PET-MAD-S 1.6 (machine-learned potential) run on InGaPSb (P3m1) finished: volume = 27.3 Å³/atom
PBE+D3 run on Sb₂SeTe₂, freestanding sheet (remark: doubtful) finished: ionization energy = 5.41 eV
Stillinger-Weber (force field) run on Cd2TeSe (P3m1) finished: volume = 30.7 Å³/atom
rev-vdW-DF2 run on WSeTe, sheet (remark: doubtful) finished: ionization energy = 5.50 eV
DFT-LDA run on intermetallic MnFePtNi (R3m) (remark: not the ground state) finished: net magnetic moment = 0.97 μB/atom
HSEsol run on MoTe2, sheet, two layers, turned 180°, Te over Mo finished: calculated band gap = 1.41 eV
MACE-MPA-0 (machine-learned potential) run on barium strontium bismuth antimonide Ba₃SrBiSb (Imm2), superlattice period 1 + 1 finished: shear modulus (Hill average) = 12.69 GPa, Young's modulus (Hill average) = 31.89 GPa, highest zone-centre vibration of the computed cell = 107.2 cm⁻¹
vdW-DF2 run on MnCoPt₂Pd₂Ni₂ (Pmmm), superlattice period 1 + 1 finished: density of states within about 0.4 eV of the Fermi level = 1.062 states/eV per atom, spin polarisation near the Fermi level = -42.53 %, largest spin moment on one atom = 3.739 μB
r2SCAN meta-GGA run on SrGaSi (Pmma), 1 + 1 superlattice finished: formation energy = -0.50 eV/atom
DFT-LDA run on MoSTe, freestanding sheet, 2L, θ = 0°, S-over-hollow registry (remark: doubtful: the gap is so narrow that the bands may be crossed or inverted) finished: calculated band gap = 0.03 eV
rSCAN run on Ir finished: Drude plasma energy (mean over directions) = 10.68 eV, resistivity times mean free path, ρλ (mean over directions) = 3.736 10⁻¹⁶ Ω m²; vs experiment: Ir (Fm-3m): product of resistivity and mean free path 3.8 10⁻¹⁶ Ω m² (film, 295 K, by Fuchs' model, Fuchs-Sondheimer fit of resistivity against thickness)
DFT (PBEsol) run on chalcopyrite AgGaSe2 (I-42d) finished: volume = 24.5 Å³/atom; vs experiment: volume 24.42 Å³/atom (diffraction)
PBE+D3(BJ) run on WMoSe2S2 (P3m1), 2 + 2 superlattice finished: formation energy = -0.79 eV/atom
revTPSS run on Pb₄GeCSn₂ (P4̄m2), superlattice period 1 + 1 finished: volume = 31.6 Å³/atom
EAM (force field) run on intermetallic CoNiCu₂ (P2/c), superlattice period 2 + 2 finished: volume = 11.5 Å³/atom
DFT (PBEsol) run on BaSrO4 (P4/mmm), 1 + 1 superlattice finished: formation energy = -1.94 eV/atom
DFT (PBE) run on Hf5Nb (Cm) finished: volume = 21.9 Å³/atom
DFT (PBE) run on alpha-FeSO₄ finished: formation energy = -1.21 eV/atom; vs experiment: formation enthalpy -928.85 kJ/mol, or -1.6045 eV/atom (298 K)
mBJ run on cadmium magnesium oxide CdMgO₂ (P4̄m2) finished: mean electron effective mass = 0.39 m_e
DFT-LDA run on TiMoSe₂S₂ (P3m1), superlattice period 4 + 4 (remark: doubtful: it includes the strain energy of another functional's geometry) finished: formation energy = -1.01 eV/atom
MACE-MPA-0 (machine-learned potential) run on intermetallic FeMnPdNi (Pmmm) finished: volume = 13.2 Å³/atom
DFT (PBE) run on BaSrZrSnO₆ (Pmmm), superlattice period 1 + 1 finished: mean electron effective mass = 0.40 m_e
MACE-MPA-0 (machine-learned potential) run on W6ReMo (Pmmm), 2 + 2 superlattice finished: volume = 16.1 Å³/atom
SevenNet-l3i5+D3(BJ) (machine-learned potential) run on calcite-type ZnCO₃ finished: formation energy = -1.45 eV/atom; vs experiment: formation enthalpy -194.2 kcal/mol (precipitated)